Simulation summary

We ran GGA-PBEsol on FePrS3 (#221) and found that its net magnetic moment μ is 0.93 μB per atom.
We ran r²SCAN+rVV10 on corundum O3V2 (#167) (+2.4% [0001] uniaxial strain, lateral dimensions fixed) and found that its net magnetic moment μ is 0.80 μB per atom.
We ran vdW-DF-C09 on CuZn2O3 (Cm) and found that its net magnetic moment μ is 0.00 μB per atom.
When EuGe2Pd2 (#129) (under 12 GPa pressure) is calculated with GGA-PBE, the net magnetic moment μ is 1.36 μB per atom.
When BaMnNbSb2 (#119) is calculated with optB88-vdW, the net magnetic moment μ is 0.42 μB per atom.
When Co2Cu (#123) is calculated with GGA-PBEsol, the net magnetic moment μ is 1.20 μB per atom.
We ran GGA-PBEsol on Mn2Sb2Yb (#164) (under biaxial strain of -2% in the (0001) plane) (remark: 4f moments left out) and found that its net magnetic moment μ is 0.00 μB per atom.
When spinel CdCr2S4 (Fd-3m) (-0.5% biaxial strain in the (001) plane) is calculated with r²SCAN, the net magnetic moment μ is 0.86 μB per atom. When CdCr2S4 (Fd-3m) is measured, the net moment is 0.857 μB/atom (at 2 K, by SQUID magnetometry, on a single crystal).
When AuBe5-type Ni5Zr (-2.4% biaxial strain in (111), no Poisson relaxation) is calculated with GGA-PBE (remark: doubtful), the net magnetic moment μ is 0.07 μB per atom.
When FeNi (#59) (in the unit cell of PdNi) is calculated with GGA-PBEsol, the net magnetic moment μ is 1.70 μB per atom. In experiments on unstrained Fe0.5Ni0.5 (alloy, Fm-3m), the saturation moment per atom is 1.65 μB (magnetisation).
When cattierite (CoS2) (AFM, alternating (001) planes) is calculated with GGA-PBEsol, the net magnetic moment μ is 0.00 μB per atom. As measured, CoS2 (pyrite, Pa-3) has a saturation moment per atom of 0.293 μB.
When As2Ba2Mn2O (#194) is calculated with HSEsol (remark: not the ground state), the net magnetic moment μ is 1.43 μB per atom.